Computed values

crystal	space group	case	theory	remark	result	experimental value
CoSi2	P6/mmm	4 GPa	PBEsol	-	crystallographic density D_x 5.374 g/cm3; mean nearest-neighbour (NN) spacing 2.393 angstrom; min. NN distance for Co 2.465 angstrom	CoSi2 (cubic, Fm-3m) at ambient pressure: density = 4.94 g/cm³ (theoretical density)
CuInO2	R3m	uniaxial strain ε = +1.5% along [11-20]	PBE	-	⟨ε_⊥⟩ -1.050 %	-
InCu7O4	P2/m	-	PBEsol	-	largest Cu–ligand distance in the first coordination shell 1.862 angstrom	-
ordered Ge0.75Si0.25	P3m1	biaxial ε_∥ = +0.75%, (0001) plane	PBE0	-	calculated energy band gap 1.4 eV	-
ScGa3N4	Pm	-	r2SCAN	-	calculated lowest direct bandgap 2.627 eV	-
NaLaTi2O6	P4/mmm	-	r2SCAN	-	calculated lowest direct bandgap 2.759 eV	-
Pd2GeSi2	I4/mmm	-	MACE-MPA-0 (machine-learned potential)	doubtful: it relaxed to a cell whose proportions differ from the given one's by over 8%	arithmetic mean of the Voigt and Reuss shear moduli 13.43 GPa; VRH Young's modulus 38.78 GPa; C11 116.6 GPa; C12 106.0 GPa; C13 110.1 GPa; C33 187.5 GPa	-
Cs2AuCoF6	Fm-3m	using the Cs2AgCoF6 cell parameters	PBEsol	doubtful	average distance from the Au site to its 6 nearest neighbors 2.381 angstrom	-
ordered In0.25Al0.75As	P-4m2	using the GaAl3As4 cell parameters	HSE06@PBE	-	calculated energy band gap 2.0 eV	-
Cr3Si-type Mo3Pt	-	uniaxial strain ε = -2.4% along [111]	MACE-MPA-0 (machine-learned potential)	-	elastic strain energy 4.326 meV per atom; σ_uniaxial (tensile > 0) -3.744 GPa	-
Na2CoGaO4	C2/m	uniaxial strain ε = +2.4% along [010]	PET-OMat-S+D3(BJ) (machine-learned potential)	without LO-TO splitting	highest phonon wavenumber at q = 0 (without LO–TO splitting) 555 cm-1	-
AlB7N8	Fmm2	1 GPa	PET-OMAD-S+D3(BJ) (machine-learned potential)	-	mean atomic volume 9 Å³ per atom	-
ordered AlTa0.5Nb0.5O4	Cm	biaxial ε_∥ = +2.4%, (001) plane	PBEsol	-	m_e* 1.61 m₀	-
ordered CuIn0.5Ga0.5O2	P-3m1	biaxial ε_∥ = +1.2%, (0001) plane	MACE-MPA-0 (machine-learned potential)	-	min. optical phonon freq. at Γ (imag. as negative) 41.93 cm-1	-
cubic Cs3Sb	Fm-3m	-	r2SCAN	-	m_e* 0.19 m₀	-
AlBNSb	P-6m2	-	PBE+D3	-	mean atomic volume 18 Å³ per atom	-
NbWSe2S2	P3m1	-	PBE+D3(BJ)	-	mean atomic volume 19 Å³ per atom	-
LiAlS2	R-3m	-	optB88-vdW	-	hole eff. mass (directional harmonic avg.) 0.696 m₀; arithmetic mean of the Voigt and Reuss shear moduli 48.51 GPa; VRH Young's modulus 116.3 GPa; C11 166.2 GPa; C12 39.06 GPa	-
VMo3Te2S6	Pm	uniaxial strain ε = -0.8% along [100]	LDA	-	D(E) averaged from about 0.4 eV below to about 0.4 eV above E_F 0.374 states/eV per atom; elastic strain energy 0.496 meV per atom; σ_uniaxial (tensile > 0) -1.332 GPa	-
ordered InTe0.5S0.5	Fmmm	uniaxial strain ε = +0.8% along [001]	r2SCAN	-	mean atomic volume 30 Å³ per atom	-
TiTaNbN3	P3m1	-	SCAN	-	mean atomic volume 10 Å³ per atom	-
MoTi2Se6	C2/m	-	rev-vdW-DF2	-	D(E) averaged from about 0.2 eV below to about 0.2 eV above E_F 0.646 states/eV per atom	-
wurtzite AlAs	-	-	GW (G₀W₀@LDA)	-	calculated energy band gap 2.2 eV	AlAs (zinc blende, F-43m): band gap = 2.2 eV (300 K)
Ga5AlAs6	Cm	biaxial ε_∥ = +0.75%, (001) plane	PBE	-	a 7.110 angstrom; cell parameter along the b axis 12.31 angstrom; cell parameter along the c axis 7.041 angstrom; crystallographic density D_x 4.721 g/cm3; mean nearest-neighbour (NN) spacing 2.495 angstrom; shortest Al nearest-neighbour distance 2.484 angstrom	-
Ti2WN3	Immm	-	PBEsol	-	D(E) averaged from about 0.2 eV below to about 0.2 eV above E_F 0.440 states/eV per atom	-
SiC	Cm	-	r2SCAN	-	D(E) averaged from about 0.2 eV below to about 0.2 eV above E_F 0.155 states/eV per atom	-
SnGe	F-43m	-	GFN1-xTB (tight binding)	-	total-energy difference E − E_P2 123.3 meV per atom	-
CdI2-type SnSe2	-	[1-100]–[0001] shear strain: +1.8%	TASK	-	hole eff. mass (directional harmonic avg.) 0.953 m₀	-
hcp Mg	-	biaxial ε_∥ = -1%, (0001) plane	PBEsol	-	a 3.156 angstrom; cell parameter along the c axis 5.134 angstrom; crystallographic density D_x 1.823 g/cm3; mean nearest-neighbour (NN) spacing 3.148 angstrom; shortest Mg nearest-neighbour distance 3.148 angstrom; largest Mg–ligand distance in the first coordination shell 3.156 angstrom	unstrained Mg (P63/mmc): density = 1.74 g/cm³ (cast); unstrained Mg (hcp, P63/mmc): a = 3.21, c = 5.21 Å (298 K)
NbWO5	Pmc21	-	r2SCAN	doubtful: it includes the strain energy of another functional's geometry	ΔE_f -2.4 eV per atom	-
WP2	C2/m	-1.5% biaxial strain in the (001) plane	PBE	-	a 8.398 angstrom; cell parameter along the b axis 3.142 angstrom; cell parameter along the c axis 7.550 angstrom; crystallographic density D_x 9.349 g/cm3; mean nearest-neighbour (NN) spacing 2.381 angstrom; shortest P nearest-neighbour distance 2.178 angstrom	WP2 (alpha, monoclinic OsGe2-type, C2/m): a = 8.49, b = 3.162, c = 7.456 Å (single crystal, single-crystal X-ray diffraction, on the paper's own axes); unstrained WP2 (α, C2/m): density = 9.3 g/cm³
RuNbO4	Cmmm	-	vdW-DF-C09	-	magnetic moment per atom 0.1 μB/atom	-